Simulation summary

| crystal | symmetry | system | functional | remark | result | experimental value |
|---|---|---|---|---|---|---|
| Ni2TaS3 | P21/m | freestanding sheet, number of layers: 1 | r²SCAN+D3(BJ) | - | formation energy -0.70 eV per atom | - |
| Li2KSbSe4 | I-42m | Bi on the Se site (Bi_Se), 1 out of 16 | DFT (r2SCAN) | - | substitution energy 1.94 eV | - |
| TaSrBa2O6 | C2/m | - | HISS | - | computed band gap 0.00 eV | - |
| Zn3Cu2Sc2 | C2/m | Cd on the Zn site (Cd_Zn) (12-fold site), 1 out of 12 | GAM | - | density of states within about 0.4 eV of the Fermi level 0.590 states/eV per atom | - |
| LaBS3 | P21/m | - | DFT (LDA) | doubtful: it includes the strain energy of another functional's geometry | formation energy -1.37 eV per atom | - |
| Ir16SiO31 | R3 | - | HISS | - | density of states within about 0.4 eV of the Fermi level 0.415 states/eV per atom | - |
| tetragonal scheelite VBiO4 | - | Ni on the Bi site (Ni_Bi), 1 out of 4 | DFT (r2SCAN) | - | lattice constant a 5.036 Å; lattice constant c 11.51 Å; mean distance from the doped site to its 8 nearest neighbours 2.425 Å; change in volume per atom -4.240 % | - |
| RbTlS2O8 | R32 | Te substituting for S, 1 in 8 | DD-RSH-CAM | - | computed widest gap near the Fermi level 6.081 eV; computed gap between filled and empty levels 6.081 eV | - |
| Chevrel-phase Mo3Te4 | - | Ti on the Mo site (Ti_Mo), 1 out of 12 | DFT (r2SCAN) | - | lattice constant a 10.40 Å; lattice constant c 11.90 Å; mean distance from the doped site to its 9 nearest neighbours 2.879 Å; change in volume per atom 0.058 % | - |
| CaZrV2O8 | I-4m2 | Hf substituting for V (site 1 of 2), 1 in 6 | hybrid DFT (HSE06) | - | computed widest gap near the Fermi level 3.864 eV; computed gap between filled and empty levels 0.000 eV; net spin moment of the cell 1 μB; largest spin moment on one atom 0.163 μB | - |
| Rh3Ir | Pmmm | neutral Ir-on-Rh antisite defect (Ir_Rh) (next to 2 Ir and 10 Rh), in the iridium-rich limit, using a cell of 32 atoms | DFT (r2SCAN) | - | formation energy -0.02 eV | - |
| cubic Mg2Ge | - | S on the Ge site (S_Ge), 6.25% S substitution | hybrid DFT (HSE06) | - | computed widest gap near the Fermi level 0.337 eV; computed gap between filled and empty levels 0.000 eV | undoped Mg2Ge (Fm-3m): band gap 0.54 eV (polycrystal) |
| NbAlC | P4/nmm | (110) surface, 11.1 Å film | DFT (PBEsol) | - | density of states within about 0.2 eV of the Fermi level 0.498 states/eV per atom | - |
| InV4C2Sb | P-6m2 | - | DFT (PBEsol) | - | density of states within about 0.4 eV of the Fermi level 0.782 states/eV per atom | - |
| Sn2Mg2P3As | C2 | Ag on the Mg site (Ag_Mg), 1 out of 12 | SevenNet-0 (machine-learned potential) | - | substitution energy 1.69 eV | - |
| Hg2CdS2Se | C2 | Sb on the Se site (Sb_Se), 1 out of 4 | r²SCAN+D3(BJ) | - | lattice constant a 6.986 Å; lattice constant b 4.350 Å; lattice constant c 9.785 Å; mean distance from the doped site to its 2 nearest neighbours 2.656 Å; change in volume per atom 1.787 % | - |
| (10-10)-oriented InCuSc surface | P-62m | d_slab = 6.3 Å | HISS | - | density of states within about 0.2 eV of the Fermi level 0.622 states/eV per atom | - |
| rocksalt YS | - | - | mBEEF | - | density of states within about 0.2 eV of the Fermi level 0.444 states/eV per atom; mean Fermi velocity 8.870 10⁵ m/s | - |
| YMnAlS4 | Imma | Ge substituting for Al, 1 in 4 | DFT (r2SCAN) | not the ground state; doubtful: the moment doesn't fit the electron count, so bands are partly filled on this k-mesh | computed gap between filled and empty levels 0.000 eV | - |
| LaTaO4 | I41/a | (101) surface, 9.7 Å film | HSEsol | - | computed smallest direct gap 5.448 eV | - |
| τ4-Al3FeSi2 | Pbcn | Ge on the Si site (Ge_Si), 1 out of 8 | r²SCAN+rVV10 | - | density of states within about 0.4 eV of the Fermi level 0.245 states/eV per atom | - |
| Zr5Se4 | I4/m | - | AM05 | - | computed band gap 0.00 eV | - |
| ZrAuZn4 | P6/mmm | Nb substituting for Zr, 1 in 6 | hybrid DFT (HSE06) | - | density of states within about 0.4 eV of the Fermi level 0.335 states/eV per atom | - |
| RuTaGe | P-6m2 | neutral vacant Ta site (Va_Ta), simulation box of 36 atoms | DFT (r2SCAN) | - | density of states within about 0.4 eV of the Fermi level 0.560 states/eV per atom | - |